Simulation summary

At the r2SCAN+U ΔSCF, scaled to measurement level, Rb2SiF6 (rubidium hexafluorosilicate) (Fm-3m) shows a position of the lowest-energy 4f-5d absorption band of Eu(II) of 3.89 eV.
According to r2SCAN+rVV10, barium lutetium indium telluride (BaLuInTe4) (Pnma) has a heat of formation of -1.3 eV atom⁻¹.
According to a hybrid's calculation of manganese's light (HSE06 ΔSCF on r2SCAN+U's structure, scaled to measurement), calcium magnesium fluoride (CaMg2F6) (P-31m) (ion: Mn2+, site: Ca) has a Mn²⁺ photoluminescence (PL) energy of 2.48 eV.
At the r²SCAN level, the (011) surface of Ca2AcMg4Ge4 (Immm) shows a γ_surf of 0.7 J/m².
At the GGA-PBE level, La2PTe (R-3m) shows a heat of formation of -1.7 eV atom⁻¹.
At the r2SCAN+rVV10 level, strontium beryllium nitride (SrBe2N2) (I4/mcm) shows a calculated bandgap energy of 2.4 eV.
According to r2SCAN+U, Ba2PbMnO6 (Fm-3m) (remark: the magnetic order is undecided) has a total magnetic moment per atom of 0.0 μ_B/atom.
At the HSE06 trap levels in a multiphonon trap-assisted tunnelling and Tsu-Esaki device model level, isolated zirconium in 2-nm-thick HfO2 atop 1.6-nm-thick SiO2 with a dipole potential step of +0.3 V shows a log₁₀[J_g/(A/cm²)] of -4.67.
According to r²SCAN, intermetallic Zr11Ni8 (Immm) has a ρ of 7.29 g/cm3, an energy above the convex hull of competing phases of 34 meV/atom, a cohesive energy (E_coh) of 5.60 eV atom⁻¹ and an electronic DOS g(E_F) of 0.74 per eV per atom.
At the r²SCAN level, SrAl2S4 (strontium thioaluminate) (P21) shows a volume of 25 Å3/atom.
At the r²SCAN level, CeCo2Ge2 (I4/mmm) shows a total magnetic moment per atom of 0.2 μ_B/atom.
According to r2SCAN+rVV10, α-strontium uranate(01-12) surface has an ionisation energy of 6.3 eV.
According to r²SCAN, the (116) surface of TbCo2Si2 (I4/mmm) (no spin) has a WF of 4.0 eV.
According to r2SCAN+rVV10, Be2BO4H (P21) has a volume of 8 Å3/atom. Experimentally, Be2BO4H (Pbca) has a volume of 8.25 Å³/atom (diffraction).
According to our DFT code (LDA, rigid bands), H|Ge2Si1|H at −2% strain with 15×10¹² electrons per cm² has an electric-field-induced band gap shift of 72 meV, a gate bias voltage of 2.11 V and a capacitance-equivalent SiO₂ thickness of 1.67 nm.
According to r²SCAN, orthorhombic bismuth triborate has a calculated bandgap energy of 4.5 eV. As measured, BiB3O6 (C2) has a band gap of 4.55 eV (single crystal).
According to r2SCAN+D4, VON (P4/nmm) has a ρ of 3.82 g/cm3 and an energy above the convex hull of competing phases of 288 meV/atom.
At the r2SCAN (on a learned potential's structures, which DFT didn't relax again where its forces were small, with any size correction from that potential's own relaxations) level, calcium titanium tantalum nitride (Ca3Ti2Ta2N8) (C2/m) (ion: Cu, by: interstitial, directions: 1) shows a migration energy of interstitial copper of 4.81 eV.
According to r²SCAN, BiBO3 (bismuth orthoborate) (R-3c) has a volume of 13 Å3/atom. In experiments on BiBO3 (P21/c), the volume is 13.07 Å³/atom (diffraction).
At the G0W0 from r2SCAN level, YAlO3 (yttrium orthoaluminate) (R-3c) shows a smallest direct quasiparticle gap from G0W0 on top of r2SCAN of 7.77 eV and an E_g,dir − E_g (G0W0 on r2SCAN) of 0.04 eV.
At the r²SCAN level, ThGeS (P4/nmm) shows a total magnetic moment per atom of 0.0 μ_B/atom.
At the r²SCAN level, a neutral vacant aluminum site in δ-lithium aluminate shows a total magnetic moment change ΔM upon vacancy formation of 2.98 Bohr magnetons.
According to PBEsol, at the excited state's structure, Ca2(PF6)2ClF (P-1) has an energy depth of the 5d state of trivalent cerium below the conduction-band edge of 1.74 eV.
According to VASP (PBEsol), the TiRe (B2) system at a degree of Re richness of 0.3 has a {100} facet fraction of 88.4 %, a mean work function of 3.45 eV and an average surface stress of 0.812 N/m.
At the VASP (PBEsol) level, 4H-SiC grown at T = 2200 °C with anion share 1 and doped with B to 10^16.5 cm^-3 shows a log10 hole carrier concentration (cm-3) of 16.31, an acceptor ionisation energy of 0.160 eV, a log10 concentration at the solubility limit (at./cm³) of 20.15 and a μ − μ_sat of -2.00 eV.
At the r²SCAN level, the (001) surface of Na2Ba2Ta3O10 (I4/mmm) (another cut) shows a γ_surf of 1.3 J/m².
According to r²SCAN, intermetallic Nd2Cu2Cd (P4/mbm) (remark: 4f moments left out) has a total magnetic moment per atom of 0.0 μ_B/atom.
According to r²SCAN, calcium platinum oxide (Ca4PtO6) (C2/m) has a calculated bandgap energy of 2.1 eV.
According to VASP (PBEsol with hybrid band edges), 700 °C-annealed BP with a BAs content of 15% and beryllium doping of 10^17.3 cm⁻³ (growth conditions: 900 °C, anion share 0.1, 10^−1 bar hydrogen) (remark: an upper limit) has a log10(compensating charge concentration [cm^-3]) of 12.
At the r2SCAN+rVV10 level, BiInF8 (P6222) shows a calculated bandgap energy of 2.5 eV.
According to r²SCAN, orthorhombic barium orthosilicate (Pnma) has a ρ of 5.44 g/cm3, an energy above the convex hull of competing phases of -76 meV/atom and a cohesive energy (E_coh) of 6.14 eV atom⁻¹. When it is measured, the density is 5.48 g/cm³ (Eu2+-activated phosphor).
According to GGA-PBE, A15 tungsten(210) surface has a γ_surf of 3.5 J/m². When W (Im-3m) is measured, the mean surface energy is 2.8 J/m² (crystal-vapor).